Simulation summary

Compound	Symmetry	System	Functional	Remark	Result	observed
Mg2Ir5ZnB2	P4/mbm	neutral B vacancy, 40-atom cell	r2SCAN	-	average displacement of first-nearest-neighbor atoms away from the defect site -0.045 angstrom; maximum atomic displacement in the host lattice 0.109 angstrom	-
HfTaNiSi2	C2/m	(010) facet, film thickness 7.6 Å	PET-OMat-S (machine-learned potential)	-	surface formation energy 2.3 J/m²	-
Ba4PtAg2	C2/m	-	PBEsol	-	atomic volume 37 Å^3/atom	-
CuMn2Ge2	P2/c	As substituting for Ge (6-fold site), 1 in 12	BEEF-vdW	-	density of electronic states g(E) within roughly 0.4 eV on either side of the Fermi level 0.584 states/eV per atom; spin polarization ratio near the Fermi energy -9.93 %; net spin magnetic moment per cell 20.69 Bohr magnetons; maximum local spin moment 1.961 Bohr magnetons	-
TlNbOF4	C2	(100) facet, film thickness 4.6 Å	HLE16	-	calculated smallest valence-to-conduction band gap at the same k-point 4.260 eV	-
Rb2PuO2Br4	C2/m	-	PBEsol	doubtful	calculated band-gap energy 0.0 eV	-
Cs2MnBr6	Fm-3m	(111) facet, film thickness 12.2 Å	PBEsol	-	surface formation energy 0.1 J/m²	-
LaNiAgSi2	P4/nmm	-	PBEsol	-	density of electronic states g(E) within roughly 0.2 eV on either side of the Fermi level 0.349 states/eV per atom; shear modulus (VRH average) 69.98 GPa; Hill Young's modulus EH 176.4 GPa; elastic tensor component C11 211.7 GPa; elastic tensor component C12 62.08 GPa; elastic tensor component C13 90.35 GPa	-
BiFeO3	R-3	antimony substitutional on bismuth (SbBi), 1 out of 8	HSE06	-	calculated largest gap near EF 2.997 eV; calculated energy of the lowest unoccupied state relative to the highest occupied state 2.997 eV; net spin magnetic moment per cell 0.000 Bohr magnetons; maximum local spin moment 4.207 Bohr magnetons	-
Sr2PdNi3Ge4	C222	gallium substitutional on germanium (GaGe) (site 1 of 3), 1 out of 12	PBEsol	-	density of electronic states g(E) within roughly 0.4 eV on either side of the Fermi level 0.602 states/eV per atom	-
SrPt2GaAl	I-4m2	(100) facet, film thickness 10.5 Å	MACE-MPA-0 (machine-learned potential)	-	surface formation energy 0.9 J/m²	-
SrNi4In2	I4/mcm	(101) facet, film thickness 5.5 Å	HSE06	doubtful: it includes the strain energy of another functional's geometry	surface formation energy 1.1 J/m²	-
TaV3B4	Cm	-	r2SCAN	-	atomic volume 10 Å^3/atom	-
CuIn3	P2_1/m	(110) facet, film thickness 7.1 Å	PBEsol	doubtful	density of electronic states g(E) within roughly 0.2 eV on either side of the Fermi level 0.385 states/eV per atom	-
V3GaC	Cmcm	(110) facet, film thickness 5.7 Å	r²SCAN+SOC	doubtful: it includes the strain energy of another functional's geometry	surface formation energy 2.9 J/m²	-
GdBiO3	Cm	-	PBEsol+SOC	-	maximum local spin moment 6.735 Bohr magnetons; maximum magnitude of the site-projected orbital moment 0.017 Bohr magnetons	-
tetragonal GeO2	-	phosphorus substitutional on germanium (PGe), 1 out of 16	PBEsol	-	ΔE_sub 1.1 eV	-
La2Ni2Sn	P4/mbm	-	PET-OMat-S (machine-learned potential)	-	atomic volume 23 Å^3/atom	-
ScBi3S6	P2_1/m	-	PBEsol	-	minimum atomic pair distance r_min 2.632 angstrom	-
SnGeS3	P21/c	sheet, 1 layer	optB86b-vdW	-	calculated smallest valence-to-conduction band gap at the same k-point 1.981 eV	bulk SnGeS3 (P21/c): band gap 2.23 eV
CaThBr6	Pmma	2D sheet, 2-layer-thick film	r²SCAN+D3(BJ)	doubtful: the cell may not be fully relaxed	ionisation energy 6.8 eV	-
Lu4Zr3O12	P-1	hafnium substitutional on zirconium (HfZr) (site 2 of 2), 1 out of 6	r²SCAN+rVV10	doubtful: it includes the strain energy of another functional's geometry	ΔE_sub -0.2 eV	-
YScIr	Pnma	(001) facet, film thickness 4.3 Å	r²SCAN+rVV10	-	calculated band-gap energy 0.0 eV	-
CaScPt2Al	I-4m2	-	vdW-DF-cx	-	density of electronic states g(E) within roughly 0.4 eV on either side of the Fermi level 0.565 states/eV per atom	-
In2Ga3As3Sb2	Imm2	(100) surface, 6.3 Å film	PBEsol	-	ionisation energy 4.8 eV	-
Tl2ReCl2Br4	C2/m	(110) surface, 11.5 Å film	SCAN+rVV10	not the ground state	ionisation energy 6.1 eV	-
Y3Pd4Ga4	C2/m	cadmium substitutional on gallium (CdGa), 1 out of 12	PBEsol	-	ΔE_sub 0.9 eV	-
TaWC2	P-6m2	(11-20) facet, film thickness 4.4 Å	r2SCAN	-	surface formation energy 3.4 J/m²	-
LuInTeSe	Cm	-	r2SCAN	doubtful: the cell and its end members may not have kept one structure	energy of mixing ΔE_mix (reference states: LuInSe2 and LuInTe2, both in space group R3m) 3.972 meV per atom	-
SnSi6	Cm	neutral silicon monovacancy (VSi) (site 1 of 12), 42-atom simulation cell	PBEsol	-	calculated energy of the lowest unoccupied state relative to the highest occupied state 0.000 eV	-
Ba2SrMg2As4	C2/m	-	TPSS	doubtful: it includes the strain energy of another functional's geometry	heat of formation -1.1 eV/atom	-
LuSc5Ru4Al2	I4/mmm	-	PET-OMAD-S (machine-learned potential)	-	heat of formation -0.5 eV/atom	-